Simulation summary

| crystal | symmetry | system | method | result | experimental value |
|---|---|---|---|---|---|
| HfRh4Zn2Si | P4/mmm | - | r2SCAN meta-GGA | lattice constant a 4.190 Å; lattice constant c 6.340 Å; density 11.17 g/cm3; nearest-neighbor distance averaged over all atoms 2.589 Å | - |
| orthorhombic ordered Hf₀.₅Ti₀.₅GeO₄ | Imm2 | +1.5% biaxial strain parallel to (001) | HSE06 hybrid DFT | lattice constant a 6.479 Å; lattice constant b 6.582 Å; lattice constant c 5.944 Å; density 6.546 g/cm3; nearest-neighbor distance averaged over all atoms 1.903 Å; shortest Ge–neighbor distance in the first coordination shell 1.861 Å | - |
| Zr5CdPb3 | P63/mcm | +0.5% biaxial strain in the (0001) plane | r2SCAN meta-GGA | lattice constant a 8.923 Å; lattice constant c 5.983 Å; density 9.581 g/cm3; nearest-neighbor distance averaged over all atoms 2.973 Å; shortest Cd–neighbor distance in the first coordination shell 2.919 Å; maximum distance from Cd to its first-shell neighbors 2.992 Å | - |
| Cs2InH5 | P4/mmm | -1% uniaxial strain along [110] | HSE06 hybrid DFT | lattice constant a 6.552 Å; lattice constant c 4.135 Å; density 3.608 g/cm3; nearest-neighbor distance averaged over all atoms 2.238 Å; shortest In–neighbor distance in the first coordination shell 1.918 Å; maximum distance from In to its first-shell neighbors 2.068 Å | - |
| orthorhombic V₄CuNi₃ | Fmm2 | -1.5% biaxial strain parallel to (001) | r2SCAN meta-GGA | lattice constant a 4.875 Å; lattice constant b 8.226 Å; lattice constant c 9.261 Å; density 7.930 g/cm3; nearest-neighbor distance averaged over all atoms 2.432 Å; shortest Cu–neighbor distance in the first coordination shell 2.438 Å | - |
| cubic calcium hexafluorotitanate (CaTiF₆) | Fm3̄m | - | r2SCAN meta-GGA | lattice constant a 8.258 Å; density 2.382 g/cm3; nearest-neighbor distance averaged over all atoms 1.922 Å | - |
| monoclinic tetrafluorobenzene (C₆H₂F₄) | P2₁/c | P = 2 GPa | r2SCAN+D3(BJ) | lattice constant a 4.299 Å; lattice constant b 9.658 Å; lattice constant c 5.820 Å; density 2.136 g/cm3; nearest-neighbor distance averaged over all atoms 1.253 Å; shortest F–neighbor distance in the first coordination shell 1.339 Å | C6H2F4 (P21/c): a = 4.472, b = 10.285, c = 6.342 Å (single crystal, 135 K, single-crystal diffraction, on the paper's own axes) |
| CdZrF6 | R-3 | - | DFT (PBEsol) | lattice constant a 5.935 Å; lattice constant c 14.62 Å; density 3.547 g/cm3; nearest-neighbor distance averaged over all atoms 2.028 Å | - |